A two-dimensional structure of HfSSe (P2/m) (2 layers) was studied in PBE+D3(BJ), where its cleavage energy equals 0.42 J/m^2.
A thin film exposing the (110) face of YAuPb (about 10 Å thick, with Cd for the outermost Au) was studied in PBEsol, where its average nearest-neighbor distance ⟨dNN⟩ equals 2.906 Å, its separation of the outermost nuclei along the surface normal equals 8.118 Å and its substituent–host NN distance in the slab equals 2.922 Å.
Within r2SCAN, NaAgSc2Te3Se (P4/mmm) is found to have a density of states N(E) averaged over approximately EF ± 0.4 eV of 0.260 states/eV per atom.
Within RPBE, the (11-20) face of ordered In0.75Al0.25P (P3m1) (4.1 Å film) is found to have an electron affinity χ of 3.29 eV.
Within r²SCAN+rVV10, a two-dimensional structure of 2H-tungsten(IV) sulfide (P6_3/mmc) (5 layers) is found to have a VBM depth below vacuum of 5.31 eV. As measured, WS2 (R3m) has an ionisation energy of 5.74 eV (film, 1 layer).
Within PET-OMat-S (machine-learned potential), WGeSi (I4mm) is found to have a compression modulus of 189 GPa.
Within PBEsol, a N substitutional on O in La2YAlO6 (R-3) (8.33% N) is found to have a cell spin magnetic moment of 0.999 μ_B and a maximum local spin moment of 0.495 μ_B.
Within PBE, the (001) surface of CoNiAl2 (P21) (9.1 Å film) is found to have a density of states N(E) averaged over approximately EF ± 0.2 eV of 0.625 states/eV per atom.